Simulation summary

## GeSi₇ [Amm2, no. 38]
GFN1-xTB (tight binding) results
average volume per atom: 22.3 Å³ per atom

## GeSn [I-4m2, no. 119], +1% equibiaxial strain in (110)
DFT-LDA results
average volume per atom: 22.3 Å³ per atom

## GaIn₃N₄ [Amm2, no. 38], at 6 gigapascals
DFT (PBE) results
average volume per atom: 14.4 Å³ per atom

## InGaAlP3 [Imm2]
DFT-LDA results
average volume per atom: 21.7 Å³ per atom

## MgZnO2 [P3m1]
DFT (PBEsol) results
average volume per atom: 11.9 Å³ per atom

## aluminium tantalate [P-4m2, no. 115]
DFT (PBE) results
average volume per atom: 10.0 Å³ per atom
lab value: AlTaO4 (C2/m): volume 11.73 Å³/atom (diffraction)

## Ag2PdO2 [Immm], +3.6% biaxial strain in the (001) plane
DFT (PBE) results
average volume per atom: 14.6 Å³ per atom
lab value: unstrained Ag2PdO2 (Immm): volume 13.56 Å³/atom (diffraction)

## Ta11V2Co13 [R-3m]
DFT (PBE) results
average volume per atom: 13.7 Å³ per atom